Simulation summary

* YSc2Rh3 (P4/mmm): HISS+SOC calculated band gap 0.00 eV
* Hf4GaSi (I422): BEEF-vdW volume per atom 19.3 Å³ per atom
* ordered In0.5Ga0.5As0.25Sb0.75 (Pm): PET-OMat-S (machine-learned potential) formation enthalpy -0.13 eV per atom
* La3ZnN (P4/mmm): GGA-PBEsol (remark: without LO-TO splitting) highest Γ-point phonon frequency 368 cm-1
* NaLiH2 (P4/mmm): DFT-LDA energy relative to the composition-weighted average of LiH and NaH in their Fm-3m forms 65.65 meV atom⁻¹
* In2BiSbSe4 (P2/m), +0.8% biaxial strain in the (001) plane: GGA-PBEsol (remark: without LO-TO splitting) highest Γ-point phonon frequency 134 cm-1
* ordered CsK1.5Na0.5H2Br (Amm2): HSE (remark: doubtful) directional harmonic mean hole mass ⟨1/m_h*⟩⁻¹ 2.368 mₑ
* Sc2CuZn3 (R-3m): r²SCAN density of electronic states g(E) within roughly 0.2 eV on either side of the Fermi level 0.590 states/eV per atom, ħω_p (directional average) 4.285 eV, ab-plane unscreened plasma frequency 4.357 eV, Drude plasma energy ħω_p along the c axis 4.137 eV, ρ_0λ averaged over transport directions 13.47 10⁻¹⁶ Ω m², ρ_0λ within the basal plane 13.16 10⁻¹⁶ Ω m²
* palladium diantimonide (Pnnm), +2.4% uniaxial strain along [010]: PET-OMAD-S (machine-learned potential) (remark: without LO-TO splitting) highest Γ-point phonon frequency 196 cm-1
* Sr3La3AlGa2Si3 (C2): r²SCAN+SOC volume per atom 28.3 Å³ per atom
* ordered In0.8Al0.2P (R3m): GGA-PBEsol (remark: doubtful) average electronic part of the relative permittivity 10.55, average lattice thermal conductivity at 300 K 30.00 W/mK, lattice thermal conductivity κ_⊥ (normal to c) at 300 K 33.89 W/mK, lattice thermal conductivity parallel to c (300 K) 22.22 W/mK, average κ_L at 300 K (isotopically pure) 30.13 W/mK, n_∞ (orientational average) 3.247
* Mg4Zn3O7 (I4/mmm): GGA-PBEsol lowest ω_opt(Γ) (< 0 if imaginary) 91.65 cm-1, average electronic part of the relative permittivity 4.024, average lattice thermal conductivity at 300 K 11.11 W/mK, lattice thermal conductivity κ_⊥ (normal to c) at 300 K 12.68 W/mK, average κ_L at 300 K (isotopically pure) 11.33 W/mK, n_∞ (orientational average) 2.006 [experiment: Mg4Zn3O7 (alloy, Fm-3m): refractive index 1.89 (film, at 400 nm, transmission)]